Calculated properties

According to rigid-ion Morse (force field), polar orthorhombic ZrO₂ has an atomic volume of 11.4 A^3/atom. Experimentally, it has a volume of 11.28 Å³/atom (diffraction).
According to r2SCAN, the (112̄0) surface plane of Pb₄S₂SeTe [R3m, rhombohedral] (11.0 Å thick layer) has a computed electronic band gap of 1.00 eV.
According to PBEsol, a neutral vacancy on the Pb sublattice in ordered PbS₀.₅Se₀.₅ [R3̄m, rhombohedral] (relative to the pure elements, supercell of 28 atoms) has a formation enthalpy of 2.35 eV.
According to HSE06@PBE, the (100) surface of MgSiO3 [C2/m] (12.6 Å film) has a conduction band minimum below the vacuum level of 2.78 eV.